Calculated properties

stannic oxide (I-42d, no. 122) by HSE06 -> calculated band gap 4.01 eV; vs lab value: SnO2 (P42/mnm): band gap 3.47 eV (298 K)
CaLa3H8 (Pm-3m), (111) surface by r2SCAN -> work function 2.64 eV
AlSI (Pca2_1, no. 29) by HSE06 -> calculated least direct gap 4.21 eV
trimanganese tellurate (R-3, no. 148) by r2SCAN+U -> shear modulus 51 GPa, Young's modulus 136 GPa
(0 1 0) ordered Ge0.3125Si0.6875 surface (P1, no. 1) by r2SCAN (remark: may be polar) -> surface energy 1.49 J/m²
chalcopyrite CdSnP2 (I-42d) by the relaxation of a second structure type (r2SCAN) -> calculated change of the functional's gap to the α-NaFeO2-type form -0.78 eV, change of volume to the α-NaFeO2-type form -19.3 %
SnSb2Te3 (P-3m1, no. 164) by r2SCAN+rVV10 -> bulk modulus 35 GPa
Ag2B2Se3S (C2) by HSE06 -> formation energy -0.19 eV per atom
zinc carbodiimide (I-42d, no. 122) by HSE06 -> calculated least direct gap 5.24 eV, density 3.26 g/cm³, energy above competing phases -85 meV/atom
Sc4TiN5 (C2/m, no. 12) by r2SCAN -> shear modulus 179 GPa, Young's modulus 426 GPa
MnNi3Ga (Immm, no. 71) by r2SCAN -> bulk modulus 176 GPa
Hf2CS MAX phase by r2SCAN -> formation energy -1.49 eV per atom
FeNiPt2 (P4/mmm, no. 123) by r2SCAN -> magnetic moment 1.29 μB per atom
Sc4TaN5 (Immm, no. 71) by r2SCAN -> density 6.47 g/cm³, energy above competing phases 37 meV/atom, cohesive energy 6.83 eV/atom, states at Fermi level 0.17 per eV per atom
scheelite-type terbium chromate(V) by r2SCAN+U (remark: 4f levels left out) -> calculated band gap 0.47 eV
larnite (C2S) by r2SCAN0 -> volume 12.1 Å³ per atom; vs lab value: volume 12.37 Å³/atom (diffraction)